Simulation summary

formula, symmetry, method, mean atomic volume [Å3/atom], lab value
VNi, P4/mmm, PBE, 12, -
FeOsO4, P2/c, r2SCAN+U, 12, -
Zr3Ru3As2P, P-62m, r²SCAN, 16, -
AgZn2InTe4, I-4, r2SCAN+rVV10, 31, -
aluminum vanadate, P3121, r²SCAN, 15, -
zinc diselenide, P-421m, r2SCAN+D4, 25, -
CH3NH3GeCl3, R3m, r²SCAN, 15, -
strontium sulfate, I-42m, HSE06, 14, SrSO4 (Pnma): volume 12.79 Å³/atom (diffraction)
CoSb2O6, P42/mnm, r2SCAN+U, 11, volume 11.14 Å³/atom (diffraction)
SnBiAsTe, F-43m, r2SCAN+rVV10, 29, -
calcium disilicide, P63/mmc, r²SCAN, 21, CaSi2 (P-3m1): volume 22.25 Å³/atom (diffraction)
Cu2IO6, P42/mnm, r²SCAN, 10, -
Co2OF3, Imma, r2SCAN+U, 11, -
CaMgPb, F-43m, r²SCAN, 31, -
AgBiO2, P21/m, HSE06, 19, -
Cd2MnOsO6, P21/m, r²SCAN, 11, -